With r²SCAN-L, we obtain for Pd₄AuIn (C2/m) a density of states within about 0.2 eV of the Fermi level of 0.431 states/eV per atom. With v2-sregTM, we obtain for SrMgPt4Sn2 (R-3m) (+1.5% uniaxial strain along [0001]) a density of states within about 0.2 eV of the Fermi level of 0.356 states/eV per atom. Calculations on Mg₆MnAs₂ (P6̄2m) (uniaxially strained by -1.5% along [0001]) with TM yield a density of states within about 0.2 eV of the Fermi level of 0.520 states/eV per atom, a spin polarisation near the Fermi level of -58.95 %, a largest spin moment on one atom of 3.608 μB, an energy relative to the unstrained cell of 0.680 meV/atom and a uniaxial stress, positive in tension of -0.701 GPa. With HSE12, we obtain for ReFe (Pmma) a density of states within about 0.2 eV of the Fermi level of 0.555 states/eV per atom and a mean Fermi velocity of 5.873 10⁵ m/s. Calculations on IrTi₇ (P2/m) with DFT-PBEsol yield a density of states within about 0.2 eV of the Fermi level of 1.591 states/eV per atom and an energy relative to the Fm-3m structure of -108.2 meV/atom. With PBEsol+SOC, we obtain for NpAl₂ (Fd3̄m) a density of states within about 0.2 eV of the Fermi level of 1.899 states/eV per atom, a largest spin moment on one atom of 3.340 μB and a largest orbital moment on one atom, in size of 2.686 μB. As measured, NpAl2 (Fd-3m) has an ordered moment of 1.51 μB (polycrystal, for Np, Mössbauer hyperfine field). With DFT-PBEsol, we obtain for SrSnS₃ (Pm3̄m) (under an applied pressure of 12 GPa) a density of states within about 0.2 eV of the Fermi level of 0.326 states/eV per atom, a shear modulus (Hill average) of 43.06 GPa, a Young's modulus (Hill average) of 114.8 GPa, an elastic constant C11 of 230.2 GPa, an elastic constant C12 of 56.03 GPa and an elastic constant C44 of 25.74 GPa. Calculations on NiBiNO (P4/nmm) (under an applied pressure of 12 GPa) with DFT-HSE06 yield a density of states within about 0.2 eV of the Fermi level of 0.124 states/eV per atom. Calculations on Co₄PdPt₃ (Cm) (applied [100]–[010] shear of +2.25%) with DFT-PBEsol yield a density of states within about 0.2 eV of the Fermi level of 0.950 states/eV per atom, a spin polarisation near the Fermi level of -70.04 %, a largest spin moment on one atom of 1.902 μB and a shear stress of 1.860 GPa. With DFT-PBEsol, we obtain for TaNb5Ir2 (P-4m2) a density of states within about 0.2 eV of the Fermi level of 0.644 states/eV per atom. With AM05, we obtain for AlB2-type HfB2 (P6/mmm) a density of states within about 0.2 eV of the Fermi level of 0.104 states/eV per atom. Calculations on CdAsI (P21/m) (+3% biaxial strain in the (001) plane) with TASK yield a density of states within about 0.2 eV of the Fermi level of 0.196 states/eV per atom. Calculations on Ni₄SiGe₃ (Pm) with DFT-r2SCAN yield a density of states within about 0.2 eV of the Fermi level of 0.265 states/eV per atom. With DFT-HSE06, we obtain for PtZrMoSe₆ (P3m1) a density of states within about 0.2 eV of the Fermi level of 0.130 states/eV per atom. With rev-vdW-DF2, we obtain for GeSc2Te4 (R3m) a density of states within about 0.2 eV of the Fermi level of 0.228 states/eV per atom. With DFT-r2SCAN, we obtain for Mn₅Ga (Cmmm) (+0.5% equibiaxial strain in (001)) (remark: doubtful) a density of states within about 0.2 eV of the Fermi level of 0.844 states/eV per atom, a spin polarisation near the Fermi level of 23.25 % and a largest spin moment on one atom of 3.127 μB. Calculations on Hf₃Cr₅ (Cmmm) with MGGAC (remark: doubtful) yield a density of states within about 0.2 eV of the Fermi level of 0.574 states/eV per atom, a spin polarisation near the Fermi level of -75.56 % and a largest spin moment on one atom of 3.119 μB. With DFT-r2SCAN, we obtain for Tl₂CuCl₂Br₂ (I4/mmm) a density of states within about 0.2 eV of the Fermi level of 0.488 states/eV per atom. Calculations on TbPdAl₅ (P4/mmm) with PBEsol+SOC yield a density of states within about 0.2 eV of the Fermi level of 1.129 states/eV per atom, a largest spin moment on one atom of 5.694 μB and a largest orbital moment on one atom, in size of 1.598 μB. Calculations on Ga2AlNAs2 (P-3m1) (on the lattice of In2AlNAs2) with DFT-PBEsol yield a density of states within about 0.2 eV of the Fermi level of 0.417 states/eV per atom. With DFT-PBEsol, we obtain for Hf₃Ge₂ (P4/mbm) (applied [001]–[110] shear of +2.25%) a density of states within about 0.2 eV of the Fermi level of 0.691 states/eV per atom, an energy relative to the unstrained cell of 3.255 meV/atom and a shear stress of 2.509 GPa. Calculations on NiCo₂Ge₂ (Pmma) with vdW-DF3-opt1 yield a density of states within about 0.2 eV of the Fermi level of 0.684 states/eV per atom. With DFT-HSE06, we obtain for NiPd₅Si₃ (I4̄m2) a density of states within about 0.2 eV of the Fermi level of 0.343 states/eV per atom. Calculations on VO (P4/nmm) with DFT-HSE06 yield a density of states within about 0.2 eV of the Fermi level of 0.399 states/eV per atom and a mean Fermi velocity of 6.590 10⁵ m/s. Calculations on Nb₃Ru (Cmcm) (+3% biaxial (001) strain at constant perpendicular cell length) with DFT-PBEsol yield a density of states within about 0.2 eV of the Fermi level of 0.626 states/eV per atom, an energy relative to the unstrained cell of 39.89 meV/atom and a mean in-plane stress, positive in tension of 12.82 GPa. With DFT-PBEsol, we obtain for NbMoSi₃C₅ (R3m) a density of states within about 0.2 eV of the Fermi level of 0.411 states/eV per atom. Calculations on NiAg₃InBi (P3m1) with DFT (LDA) yield a density of states within about 0.2 eV of the Fermi level of 0.421 states/eV per atom. With MS0, we obtain for Sn₂PSe₂ (R3̄m) (uniaxially strained by +1.6% along [112̄0]) a density of states within about 0.2 eV of the Fermi level of 0.221 states/eV per atom. With DFT-r2SCAN, we obtain for Zr₃S₄Te₂ (P3m1) (under an applied pressure of 6 GPa) a density of states within about 0.2 eV of the Fermi level of 0.237 states/eV per atom. With DFT (LDA), we obtain for RuNiCu₅Al (Pmm2) (under an applied pressure of 4 GPa) a density of states within about 0.2 eV of the Fermi level of 0.750 states/eV per atom. With DFT-HSE06, we obtain for Nb₅C₄N (R3̄m) (under an applied pressure of 10 GPa) a density of states within about 0.2 eV of the Fermi level of 0.344 states/eV per atom. Calculations on InSnTe2 (P4/mmm) with DFT-PBEsol yield a density of states within about 0.2 eV of the Fermi level of 0.422 states/eV per atom and a mean Fermi velocity of 6.058 10⁵ m/s.